Computed values

When ordered CdSe0.5Te0.5 in Cm, No. 8 (on the lattice of Sn2SeTe) is calculated with r2SCAN+rVV10, the nearest-neighbor distance averaged over all atoms is 2.744 angstrom and the avg. 1NN shell distance (Cd site) is 2.745 angstrom.
When Mg2ScNi9 in R-3m, No. 166 (+2% biaxial strain in the (0001) plane) is calculated with r2SCAN meta-GGA, the net spin moment is 0.26 Bohr magnetons per atom.
When ZrCl2 in Fmm2 is calculated with optB88-vdW, the computed bandgap energy is 0.79 eV.
When C4H9As7 in P2_1/m, No. 11 is calculated with r2SCAN+D3(BJ) (remark: doubtful: it includes the strain energy of another functional's geometry), the enthalpy of formation is 0.27 eV/atom.
When ordered In0.25Al0.75P0.75Sb0.25 in Pmm2, No. 25 is calculated with rSCAN, the computed bandgap energy is 1.18 eV.
When C50H60N4S2 in P-1, No. 2 (at 4 GPa) is calculated with DFT-LDA, the V/N is 7.1 A^3/atom. In experiments on C50H60N4S2 (P-1) at ambient pressure, the volume is 9.71 Å³/atom (293 K, diffraction).
When ZnGeO3 in Pnma is calculated with DFT (PBEsol), the absorption edge at α = 10 μm⁻¹ is 3.654 eV, the reflectivity at 589 nm is 15.81 %, the n at 589 nm is 2.320, the imaginary part of the refractive index at 589 nm is 0.006, the n at 193 nm is 2.382 and the imaginary part of the refractive index at 193 nm is 0.741.
We ran r2SCAN+rVV10 on C14H24N2NiO15P4 in C2/c, No. 15 (-2% biaxial strain in the (001) plane) and found that its longest N–X distance (X = first-shell neighbor) is 1.346 angstrom.
We ran GAM on CoNi3Au2Sn8 in Pm, No. 6 (on the lattice of CoPd3Au2Sn8) and found that its DOS within ~0.4 eV of EF is 0.468 states/eV per atom.
When NaScTe2 in P6_3/mmc, No. 194 is calculated with PET-OMAD-S (machine-learned potential), the c44 is 11.40 GPa, the polycrystalline Poisson's ratio ν (Hill average) is 0.293, the speed of sound (longitudinal, polycrystalline) is 3.481 km/s, the transverse elastic wave velocity in the polycrystal is 1.884 km/s and the Debye temperature (elastic) is 205.1 K.
When CdAlGaS2Te2 in C2, No. 5 is calculated with PET-OMat-S (machine-learned potential), the V/N is 28.5 A^3/atom.
When Ca3Bi3As2PS3 in Cm, No. 8 is calculated with DFT (PBEsol), the enthalpy of formation is -0.95 eV/atom.
When BaSbAsO6 in P-31m, No. 162 is calculated with OFR2, the me* is 0.55 m₀.
We ran rVV10 on ordered CdPb2I5.5Br0.5 in Pm, No. 6 (remark: doubtful) and found that its me* is 0.67 m₀.
When BaAgZn6 in P4/mmm, No. 123 is calculated with DFT (PBEsol) (remark: without LO-TO splitting), the ω_max(Γ) is 191 1/cm.
When TiGeO4 in I-4m2 is calculated with HSE06 hybrid DFT, the a-axis length is 3.691 angstrom, the lattice constant c is 9.598 angstrom, the density is 4.685 g/cm3 and the nearest-neighbor distance averaged over all atoms is 1.891 angstrom.
When ordered Ga0.4Al0.6Sb in Cm, No. 8 is calculated with HSE06 hybrid DFT, the enthalpy of formation is -0.27 eV/atom.
We ran DFT (PBEsol) on CuAlS2 in P6_3/mmc, No. 194 and found that its hole effective mass (harmonic mean over directions) is 0.701 m₀. In experiments on CuAlS2 (I-42d), the hole mass is 1.1 m_e (single crystal, heavy holes, topmost valence band V1, from exciton translation mass 1.0-1.3, exciton reflectivity analysis).
We ran SevenNet-l3i5 (machine-learned potential) on bixbyite In2O3 (-0.75% biaxial strain in the (111) plane) and found that its E(ε) − E(0) is 1.059 meV per atom and its direction-averaged in-plane stress σip (positive for tension) is -1.672 GPa.
When Ru5Co7 in P3m1, No. 156 is calculated with PET-OMat-S (machine-learned potential), the c44 is 101.4 GPa, the polycrystalline Poisson's ratio ν (Hill average) is 0.270, the speed of sound (longitudinal, polycrystalline) is 6.002 km/s, the transverse elastic wave velocity in the polycrystal is 3.369 km/s and the Debye temperature (elastic) is 484.6 K.
When C3BrN in P2_1/m, No. 11 (at 3 GPa) is calculated with HSE06+D3, the computed min. direct gap is 4.445 eV and the hole effective mass (harmonic mean over directions) is 1.163 m₀.
When Sc2FeCo3 in R-3m, No. 166 (-1.6% biaxial strain in the (0001) plane) is calculated with DFT (PBEsol) (remark: doubtful), the net spin moment is 0.43 Bohr magnetons per atom.
When TiVSn2S8 in P-3m1, No. 164 (-2.4% biaxial strain in the (0001) plane) is calculated with PBEsol+SOC, the net spin moment is 0.08 Bohr magnetons per atom.
We ran WC on Cs2AgBr7 in I4/mmm, No. 139 (on the lattice of Rb2AgBr7) and found that its computed min. direct gap is 0.659 eV.